Calculated properties

| Crystal | Space group | System | observed | Theory | Remark | Result |
|---|---|---|---|---|---|---|
| Sc23Ba24SbO60 | Pm, monoclinic | - | - | DFT (r2SCAN) | - | formation energy -3.37 eV per atom |
| ZnAg2SiTeSe3 | Cm, monoclinic | - | - | DD-RSH-CAM with spin-orbit coupling | - | calculated excess of the least direct gap over the band gap by DD-RSH-CAM 0.03 eV |
| ZrSe3 | P21/m | - | - | vdW-DF-cx | - | magnetic moment 0.00 μB per atom |
| InNi7Si16 | Fm-3m, cubic | - | - | DFT (r2SCAN) | - | formation energy -0.12 eV per atom |
| Sn8TaNb7O28 | Cm | - | - | r2SCANh | - | magnetic moment 0.00 μB per atom |
| NaSbI4 | C2/m, monoclinic | - | - | r2SCAN+rVV10 | - | shear modulus 7 GPa; Young's modulus 18 GPa |
| (001) IrY2 surface | Pnma, orthorhombic | - | - | DFT (r2SCAN) | on (001), C next to Y, H to Ir and Y | barrier to splitting adsorbed CH4 in r2SCAN 0.91 eV; barrier to splitting gaseous CH4 in r2SCAN 0.765 eV; transition-state energy for splitting CH4 in r2SCAN 0.76 eV |
| strontium aluminate (SrAl2O4) | P2_1/c, monoclinic | - | - | DFT (r2SCAN) | without LO-TO splitting | highest zone-center phonon 894 cm⁻¹ |
| KLaS2 | R-3m | - | - | hybrid DFT (HSE06) | - | magnetic moment 0.00 μB per atom |
| V5Mg8O16 | P1, triclinic | - | - | hybrid DFT (HSE06) | - | calculated least direct gap 1.47 eV |
| Rb3CaNb4(PO4)8 | P1 | - | - | DFT (PBEsol) | - | volume 15.8 Å³ per atom |
| (100) spinel CdLa2Se4 surface | - | - | - | r2SCAN+rVV10 | - | surface energy 0.52 J/m² |
| (101) Cd11Ba surface | I4_1/amd, tetragonal | - | - | DFT (r2SCAN) | - | surface energy 0.74 J/m² |
| SnIn2Te4 | I-4, tetragonal | - | - | r2SCAN+rVV10 | - | formation energy -0.29 eV per atom |
| scandium niobate (ScNbO4) | C2/m, monoclinic | - | - | hybrid DFT (HSE06) | - | volume 13.6 Å³ per atom |
| La2LiSe3 | P-3m1, trigonal | - | - | r2SCAN+rVV10 | - | volume 26.4 Å³ per atom |
| Cu2GeTe3 | Imm2 | - | - | r2SCAN+rVV10 | - | shear modulus 25 GPa; Young's modulus 66 GPa |
| CdBaO2 | Pnma, orthorhombic | - | - | a fit to the RPA's screening (on r2SCAN's bands) | - | inverse range of the screening 1.36 Å⁻¹ |
| SrY2Se4 | Pnma | - | density 5 g/cm³ (CaFe2O4 type, X-ray density) | DFT (r2SCAN) | - | density 4.94 g/cm³; energy above competing phases -24 meV/atom; cohesive energy 5.15 eV/atom |
| Hf3ZrO8 | P1 | (-111) surface | - | r2SCAN+rVV10 | - | surface energy 1.66 J/m² |
| (103) Ni3Co2 surface | I4/mmm, tetragonal | - | - | DFT (r2SCAN) | - | surface energy 2.46 J/m² |
| Mo3Na2Te3O16 | C2, monoclinic | atoms: as cut, against: water | band gap 2.95 eV | G₀W₀@r2SCAN | - | calculated band gap by G0W0 4.23 eV |
| LiCd2GaS4 | I-42m | - | - | r2SCAN+rVV10 | - | formation energy -0.98 eV per atom |
| Y3Ni6Ga2 | Im-3m | (310) surface, no spin | - | DFT (r2SCAN) | - | surface energy 1.65 J/m² |
| IrMn3 | P6_3/mmc, hexagonal | compare: elements | - | DFT (LDA) | - | volume in LDA 11.02 Å³ per atom; formation energy in LDA -0.158 eV per atom; largest moment on an atom in LDA 0.00 μB |
| SrHfN2 | P4/nmm | neutral N vacancy | - | DFT (r2SCAN) | - | change of the net moment by a vacancy 0.00 μB |
| D019 Ir3W | P6_3/mmc, hexagonal | - | - | DFT (PBEsol) | - | magnetic moment 0.00 μB per atom |
| Ni8Pb7GeI8O48 | P1, triclinic | - | - | hybrid DFT (HSE06) | - | density 6.39 g/cm³; energy above competing phases 65 meV/atom |
| Lu3SeS2 | P-3m1, trigonal | - | - | r2SCAN+rVV10 | - | calculated band gap 0.00 eV |
| Ga8Pd16RuZr7 | Fm-3m, cubic | - | - | DFT (r2SCAN) | - | largest atomic moment 1.38 μB; magnetisation 0.03 T; size of the spin polarisation at Fermi level 8 %; lead of parallel spins over the best other order 27 meV per magnetic atom |
| CrInCdS4 | Imma, orthorhombic | - | - | r2SCAN+rVV10 | - | volume 21.1 Å³ per atom |
| ilmenite NaBiO3 | R-3 | - | - | DFT (r2SCAN) | - | electrons' distance to the next band at their edge 2.32 eV; holes' least distance to the next band, among the states near their edge 0.00 eV; hole mass in the lightest direction 11.09 mₑ; hole mass in the heaviest direction 17.45 mₑ; distance from the holes' edge to the other spin's 0.00 eV; holes' distance to the next band at their edge 0.12 eV |